* MgCd5S6 (P3m1, trigonal), on the lattice of MgCd5Se6: PBEsol mean distance to the nearest neighbour 2.616 Å, mean distance from the S site to its 4 nearest neighbours 2.624 Å
* Na2SeO3 (P321), +1.5% biaxial strain in the (0001) plane: LDA mean electron mass 1.14 electron masses
* SnSi2O6 (C2), -2.25% biaxial strain in the (001) plane: PBEsol calculated smallest direct gap 3.505 eV
* H2PbCo2As2O10 (C2/m): PET-OMat-S (machine-learned potential) (remark: without LO-TO splitting) top optical phonon 3399 cm⁻¹
* CaZnCl4, sheet: PBE lattice constant a 3.849 Å, lattice constant b 6.683 Å, mean distance to the nearest neighbour 2.546 Å, height between the outermost atoms 2.838 Å, shortest distance from Cl to its first shell of neighbours 2.477 Å, longest distance from Cl to its first shell of neighbours 2.745 Å
* GeSc2SeTe3 (Imm2), -3.6% biaxial strain in the (001) plane: PBE volume 26.9 Å³ per atom
* GeSi2 (C2/m): TPSS volume 21.3 Å³ per atom
* perovskite barium zirconium sulfide (Pnma, orthorhombic): PET-OMAD-S (machine-learned potential) volume 23.7 Å³ per atom
* Ga3AlPAs3 (Cm, monoclinic), +2.4% biaxial strain in the (010) plane, other dimensions held: PBEsol+D3 hole mass (harmonic mean over directions) 0.116 m_e
* SnC3 (P-4m2, tetragonal): PW91 calculated smallest direct gap 0.702 eV
* half-Heusler TaFeSb: PBEsol mean electron mass 0.33 electron masses
* boron nitride (P-6m2, hexagonal), +3% biaxial strain in the (0001) plane: r2SCAN+rVV10 calculated smallest direct gap 4.825 eV [observed: BN (hexagonal (h-BN), P63/mmc): smallest direct gap = 6.4 eV (film, 300 K, photocurrent spectroscopy)]
* SrAl2HfO6 (P4/mmm, tetragonal), at 1.5 GPa: PBE (remark: doubtful) hole mass (harmonic mean over directions) 0.858 m_e
* GeSi5 (I-4m2), -1.5% biaxial strain in the (110) plane: GFN1-xTB (tight binding) volume 22.0 Å³ per atom
* anti-Ruddlesden-Popper Sr4Sb2O, +6.75% shear strain between [100] and [001]: PBEsol (remark: without LO-TO splitting) top optical phonon 302 cm⁻¹
* InGaAl2N4 (Pm, monoclinic): optB88-vdW hole mass (harmonic mean over directions) 1.026 m_e
* TiNbC (R3m, rhombohedral): MACE-MPA-0 (machine-learned potential) elastic constant C11 325.7 GPa, elastic constant C12 141.2 GPa, elastic constant C13 86.10 GPa, elastic constant C33 235.7 GPa, elastic constant C44 1.37 GPa
* wurtzite BP (P63mc), +1% biaxial strain in the (0001) plane, other dimensions held: PBE hole mass (harmonic mean over directions) 0.358 m_e, energy relative to the unstrained cell 2.858 meV/atom, mean in-plane stress, positive in tension 4.406 GPa
* Pd2Ni2SiGe3 (Pm, monoclinic): rVV10 (remark: doubtful: it includes the strain energy of another functional's geometry) energy of formation -0.26 eV per atom
* Ba3HfZr2O9 (Cmmm), +1% biaxial strain in the (001) plane: PBE longest distance from O to its first shell of neighbours 2.144 Å, strain normal to the (001) plane -0.521 %
* Sb3As (R-3m), -1.5% biaxial strain in the (0001) plane: LDA (remark: doubtful) energy relative to the unstrained cell 4.239 meV/atom
* PbSi9 (I-4, tetragonal): GFN1-xTB (tight binding) (remark: doubtful: the gap is so narrow that the bands may be inverted) mean electron mass 0.65 electron masses
* α-quartz SiO2 (P3221), -1.2% uniaxial strain along [0001]: PBE lattice constant a 5.036 Å, lattice constant c 5.452 Å, density 2.500 g/cm³, mean distance to the nearest neighbour 1.625 Å, shortest distance from Si to its first shell of neighbours 1.625 Å, longest distance from Si to its first shell of neighbours 1.628 Å [observed: unstrained SiO2 (α-quartz, P3121): a = 4.91, c = 5.41 Å; unstrained SiO2 (β-quartz (low-temperature form, trigonal), P3121): density = 2.65 g/cm³ (293 K)]
* PbSc2B2O7 (R32, rhombohedral), +2% uniaxial strain along [0001], other dimensions held: mBJ calculated band gap 5.57 eV
* Hf3Si4Ge7 (Cm): PBEsol mean distance from the Hf site to its 4 nearest neighbours 2.713 Å
* lanthanum yttrium sulfide (P3m1, trigonal), +3.6% uniaxial strain along [0001]: HSE06 calculated smallest direct gap 3.205 eV [observed: unstrained LaYS3 (P21/m): band gap = 2.0 eV (at an unstated temperature)]
* Mn2OS (P-4m2): PET-OMat-S (machine-learned potential) (remark: without LO-TO splitting) top optical phonon 366 cm⁻¹
* ordered MgS0.5Se0.5 (P3m1, trigonal): PBEsol density 2.730 g/cm³, mean distance to the nearest neighbour 2.478 Å, lattice constant a 4.120 Å, lattice constant c 6.605 Å, mean distance from the Mg site to its 4 nearest neighbours 2.509 Å
* wurtzite GaP (P63mc): GW (G0W0@LDA) calculated band gap 2.09 eV [observed: GaP (P63mc): band gap = 2.19 eV (nanostructure, film, 10 K, photoluminescence excitation)]
* NbWIr2O8 (Pm, monoclinic): AM05 calculated band gap 0.00 eV
* Sr2OCl2 (Cmmm, orthorhombic), at 3 GPa: revPBE (remark: doubtful) hole mass (harmonic mean over directions) 2.056 m_e
* NaCl-type rubidium hydride, -3% biaxial strain in the (001) plane: LDA mean electron mass 0.43 electron masses